Calculations on the neutral La self-interstitial in La₂Zn₅Sn (P2₁/m, No. 11) (32-atom host supercell, chemical potentials taken from the elemental phases) with r2SCAN+SOC (remark: doubtful: it includes the strain energy of another functional's geometry) yield a formation energy of 0.7 eV. Calculations on a (100) slab of Y₆SiTe₃S₂ (C2/m, No. 12) (10.0 Å thick film) with GGA-PBEsol yield a theoretical band gap of 0.0 eV. With HSE, we obtain for a P substitutional on In in Bi2Te3-type indium(III) telluride (substituted fraction x = 1/14) a density of states within about 0.4 eV of the Fermi level of 0.060 states/eV per atom. Calculations on a neutral vacant Al site (site 1 of 3) in Sr₂Zn₃Al₄Si (P4̄m2, No. 115) (30-atom host supercell, chemical potentials taken from the elemental phases) with GGA-PBEsol yield a formation energy of 1.8 eV. Experiment gives ErMn2Si2 (I4/mmm) a = 3.905, c = 10.42 Å (293 K, powder diffraction). Calculations on ErMn₂Si₂ (I4/mmm, No. 139) with GGA-PBEsol yield a lattice constant a of 3.833 Å and a lattice constant c of 10.20 Å. With GGA-PBEsol, we obtain for a P substitutional on Te in MgY₂Te₄ (I4₁/amd, No. 141) (substituted fraction x = 1/16) a lattice constant a of 8.669 Å, a lattice constant c of 12.43 Å, a mean distance from the doped site to its 4 nearest neighbours of 2.662 Å and a change in volume per atom of -2.187 %. With GGA-PBEsol, we obtain for a (100) slab of Hf₂CoGe₂ (P4/mbm, No. 127) (12.4 Å thick film) a work function of 3.8 eV. Calculations on a neutral vacant As site (site 1 of 3) in Ba₂Ag₆As₅ (I4/mmm, No. 139) (26-atom simulation cell) with HSE yield a density of states within about 0.4 eV of the Fermi level of 0.214 states/eV per atom. With r2SCAN+SOC, we obtain for a neutral Al vacancy (site 1 of 2) in La3Al4Si6 (P-3m1) (52-atom cell) a density of states within about 0.4 eV of the Fermi level of 0.278 states/eV per atom. With GGA-PBEsol, we obtain for a neutral vacant Sr site in SrMg₂Sn₄ (P1̄, No. 2) (28-atom host supercell, chemical potentials taken from the elemental phases) a formation energy of 2.3 eV. Calculations on B5N4P (I-4) with r²SCAN (remark: doubtful) yield an electron effective mass of 0.36 m_e. With rVV10, we obtain for KZnP (P6₃/mmc, No. 194) a formation energy of -0.5 eV/atom. Calculations on MnCu₃In₄ (I4/mmm, No. 139) with BEEF-vdW (remark: doubtful: the cell and its end members may not have kept one structure) yield an energy of mixing from MnIn and CuIn in the P4/mmm structure of -23.29 meV/atom. With r²SCAN, we obtain for a La substitutional on Ba in Ba₂Ti₅O₉ (P4/mmm, No. 123) (substituted fraction x = 1/4) a lattice constant a of 3.999 Å, a lattice constant c of 12.12 Å, a mean distance from the doped site to its 12 nearest neighbours of 2.772 Å and a change in volume per atom of -1.325 %. Calculations on a (100) slab of SrCuPtGe₂ (I4̄m2, No. 119) (10.7 Å thick film) with HISS yield a theoretical band gap of 0.0 eV. With HISS, we obtain for Y₂Co₂In (P4/mbm, No. 127) (remark: doubtful: it relaxed to a cell whose proportions differ from the given one's by over 8%) a theoretical band gap of 0.0 eV.